Calculated properties

mTASK run on ordered In0.75Al0.25P (Amm2) finished: theoretical smallest direct gap = 2.501 eV [experimental value: In0.75Al0.25P (alloy, P63mc): band gap = 2.05 eV (nanostructure, 300 K, cathodoluminescence)]
r²SCAN run on Cd2 In1 K1 Se4 (I-42m), +2% biaxial strain parallel to (001) finished: lattice constant a = 7.038 Å, lattice constant c = 9.780 Å, density = 4.763 g/cm³, mean distance to the nearest neighbour = 2.684 Å, shortest distance from In to its first shell of neighbours = 2.577 Å, longest distance from In to its first shell of neighbours = 2.577 Å
mBJ run on In2 N4 Sc1 Y1 (P2/m) finished: electron effective mass = 0.49 m_e
evGW0@r2SCAN run on Ca2 F2 Se1 (P-3m1) finished: theoretical band gap = 4.86 eV
PBEsol run on Ru2 Si1 Ta1 (P4/mmm) (remark: without LO-TO splitting) finished: highest zone-center phonon = 362 cm-1
r²SCAN run on Ga2 O5 Zn2 (R3m), -3% biaxial strain parallel to (10-10) finished: energy relative to the unstrained cell = 14.27 meV/atom, mean in-plane stress, positive in tension = -6.966 GPa
HSEsol run on Ba2 Bi1 P3 Zn4 (C222) finished: volume = 21.8 Å³/atom
SevenNet-l3i5 (machine-learned potential) run on C1 Ta1 Zr3 (Pm-3m) finished: formation energy = -0.13 eV/atom
LDA run on silver telluride (P6_3/mmc) finished: density of states within about 0.2 eV of the Fermi level = 0.331 states/eV per atom
vdW-DF-cx run on lithium nitride (Pm-3m) finished: volume = 15.0 Å³/atom [experimental value: Li3N (P6/mmm): volume = 11.36 Å³/atom (diffraction)]
PBEsol run on ordered YSi0.75Ge0.25 (Cm) finished: density of states within about 0.2 eV of the Fermi level = 0.511 states/eV per atom
HSE06 run on Ga1 Pt1 V1 (P6_3/mmc) (remark: not the ground state; doubtful) finished: density of states within about 0.2 eV of the Fermi level = 0.638 states/eV per atom, shear modulus (Hill average) = 49.84 GPa, Young's modulus (Hill average) = 137.9 GPa, elastic constant C11 = 363.3 GPa, elastic constant C12 = 185.6 GPa, elastic constant C13 = 119.5 GPa